According to r2SCAN, NaScSe<sub>2</sub>O<sub>6</sub> (space group Pnma) has a calculated direct band gap of 4.37 eV. Experimentally, NaScSe2O6 (Pnma) has an optical gap of 5.5 eV (298 K, UV-vis diffuse reflectance).